dhcp FeH in No. 194, double counting: fixed, kelvin: 600 / PBEsol+DMFT at 600 K with a fixed double counting, paramagnetic / calculated paramagnetic-phase band gap from dynamical mean-field theory: 0.0 eV / DMFT mass enhancement 1/Z: 3.2 / DMFT-calculated electronic heat capacity coefficient per f.u.: 21.4 mJ/(mol K²) / largest long-time local moment (z component, paramagnetic DMFT): 1.5 μ_B / largest instantaneous local magnetic moment along one axis from DMFT: 2.21 μ_B
bunsenite (NiO), double counting: following, kelvin: 600 / PBEsol+DMFT at 600 K, paramagnetic / calculated paramagnetic-phase band gap from dynamical mean-field theory: 4.3 eV / largest long-time local moment (z component, paramagnetic DMFT): 1.9 μ_B / largest instantaneous local magnetic moment along one axis from DMFT: 1.91 μ_B [measured: NiO (rocksalt, Fm-3m): band gap = 3.8 eV (reflectance)]
Mn3B4 in Immm, double counting: fixed, kelvin: 600 / PBEsol+DMFT at 600 K with a fixed double counting, paramagnetic / calculated paramagnetic-phase band gap from dynamical mean-field theory: 0.0 eV / largest long-time local moment (z component, paramagnetic DMFT): 1.5 μ_B / largest instantaneous local magnetic moment along one axis from DMFT: 2.36 μ_B [measured: Mn3B4 (Immm): band gap = 0 eV (metallic, no gap)]
antiperovskite Mn3SnN, double counting: fixed, kelvin: 600 / PBEsol+DMFT at 600 K with a fixed double counting, paramagnetic / calculated paramagnetic-phase band gap from dynamical mean-field theory: 0.0 eV / largest long-time local moment (z component, paramagnetic DMFT): 3.1 μ_B / largest instantaneous local magnetic moment along one axis from DMFT: 3.34 μ_B
CrSeI in No. 59, double counting: following, kelvin: 600 / PBEsol+DMFT at 600 K, paramagnetic / calculated paramagnetic-phase band gap from dynamical mean-field theory: 0.6 eV / largest long-time local moment (z component, paramagnetic DMFT): 3.2 μ_B / largest instantaneous local magnetic moment along one axis from DMFT: 3.44 μ_B
FeO in No. 71, double counting: following, kelvin: 600 / PBEsol+DMFT at 600 K, paramagnetic / calculated paramagnetic-phase band gap from dynamical mean-field theory: 2.4 eV / largest long-time local moment (z component, paramagnetic DMFT): 3.9 μ_B / largest instantaneous local magnetic moment along one axis from DMFT: 3.87 μ_B
Ta2Mn3OsC in No. 123, double counting: fixed, kelvin: 600 / PBEsol+DMFT at 600 K with a fixed double counting, paramagnetic / calculated paramagnetic-phase band gap from dynamical mean-field theory: 0.0 eV / DMFT mass enhancement 1/Z: 1.7 / DMFT-calculated electronic heat capacity coefficient per f.u.: 25.8 mJ/(mol K²) / largest long-time local moment (z component, paramagnetic DMFT): 1.1 μ_B / largest instantaneous local magnetic moment along one axis from DMFT: 2.24 μ_B